Compound	Space group	Case	Functional	Remark	Result	expt.
cubic cadmium(II) fluoride	-	at 1.5 GPa	GW (G0W0@PBE)	-	calculated smallest direct gap 6.401 eV	CdF2 (Fm-3m) at ambient pressure: smallest direct gap 8.7 eV
Ge	P43212	-	Tersoff (force field)	-	volume 22 Å^3/atom	volume 20.45 Å³/atom (diffraction)
Zr₅TiN₆	Pmmm, orthorhombic	-	r2SCAN meta-GGA	-	longest Zr bond length in the first coordination shell 2.304 Å	-
PtSeTe	P3m1, trigonal	-	PBE+D3(BJ)	-	Debye temperature derived from elastic moduli 239.8 K	-
Li2ScBiS4	C2/m	-	r2SCAN meta-GGA	-	formation energy -1.4 eV atom⁻¹	-
HfO2	Pca21	+1% biaxial strain in the (001) plane	SCAN	-	volume 11 Å^3/atom	unstrained HfO2 (P21/c): volume 11.53 Å³/atom (diffraction)
Ag₂AuSn	Fm-3m, cubic	-	r2SCAN meta-GGA	-	density of states within about 0.2 eV of the Fermi energy 0.279 states/eV per atom; mean carrier speed at the Fermi energy 11.66 10⁵ m/s	-
ScMnCo	Amm2	-1% biaxial strain in the (100) plane	MACE-MPA-0 (machine-learned potential)	-	energy difference ΔE with respect to the unstrained lattice 2.312 meV atom⁻¹; ⟨σ∥⟩ (tension positive) -2.724 GPa	-
wurtzite GaAs	P63mc	-	Tersoff (force field)	-	incompressibility 74 GPa	GaAs (cubic, F-43m): bulk modulus 75 GPa
Mn2ZrPbO6	R3	-	DFT (PBE)	doubtful: it includes the strain energy of another functional's geometry	formation energy -1.9 eV atom⁻¹	-
CoNiB	Ima2, orthorhombic	-	MACE-MPA-0 (machine-learned potential)	-	volume 9 Å^3/atom	-
Ge₃HfSn₂O₉	P4mm, tetragonal	on the lattice of Ge3HfTi2O9	r2SCAN meta-GGA	-	calculated electronic band gap 1.8 eV	-
B1 lanthanum monotelluride	-	-	DFT-LDA	-	density of states within about 0.2 eV of the Fermi energy 0.555 states/eV per atom; mean carrier speed at the Fermi energy 8.507 10⁵ m/s	-
rock-salt zinc(II) oxide	-	+2% biaxial strain in the (111) plane, other dimensions held	TPSS	-	calculated electronic band gap 0.7 eV	unstrained ZnO (phase not stated): band gap 3.37 eV (direct, bulk, approximate)
GaB₂PAs₂	P3m1, trigonal	-	MACE-MPA-0 (machine-learned potential)	-	lowest zone-centre optic mode frequency (negative when imaginary) 84.40 cm-1	-
Eu₂MnGa₈	P4/mmm, tetragonal	-	PBE+U	-	magnetic moment 1.0 μ_B/atom	-